compound  space group  theory  result  experiment
orthorhombic NbMnAuSnSi  No. 26  r2SCAN meta-GGA  net magnetization 0.5 μB per atom  -
MgIn2S4  P2/m  r2SCAN+rVV10  density 4.34 g/cm³; cohesive energy 3.75 eV/atom  MgIn2S4 (spinel, Fd-3m): density = 4.132 g/cm³ (X-ray density)
orthorhombic RuV$_{2}$O$_{7}$  No. 52  r2SCAN+rVV10  net magnetization 0.0 μB per atom  -
tetragonal PdCu$_{4}$  No. 84  r2SCAN meta-GGA  V/N 12 Å^3/atom  volume = 12.44 Å³/atom (diffraction)
tetragonal GaSn$_{3}$As$_{5}$  No. 81  r2SCAN+rVV10  density 5.60 g/cm³; energy relative to competing phases 21 meV atom⁻¹; cohesive energy 3.33 eV/atom  -
Zn2AlAsO6  P-31m  r2SCAN+rVV10  density 5.07 g/cm³; energy relative to competing phases 228 meV atom⁻¹; cohesive energy 4.55 eV/atom  -
hexagonal ThC  No. 194  r2SCAN meta-GGA  enthalpy of formation -0.3 eV/atom  ThC (NaCl type, Fm-3m): formation enthalpy = -125 kJ/mol
monoclinic Bi$_{2}$ZrSnS$_{6}$  No. 11  r2SCAN+rVV10  density 5.77 g/cm³; energy relative to competing phases 9 meV atom⁻¹; cohesive energy 4.17 eV/atom  -
In2NbO3  P21  r2SCAN meta-GGA  net magnetization 0.0 μB per atom  -
monoclinic BaAuInO$_{4}$  No. 12  r2SCAN meta-GGA  density 6.36 g/cm³; cohesive energy 4.36 eV/atom  -
monoclinic Cs$_{3}$FeI$_{5}$F  No. 7  r2SCAN+U  largest atomic magnetic moment 3.62 Bohr magnetons; net magnetization 0.00 T; min(E$_{non}$-FM) − E$_{FM}$ -7.7 meV per magnetic atom  -
Rh2PtSn  Pmmn  r2SCAN meta-GGA  net magnetization 0.0 μB per atom  -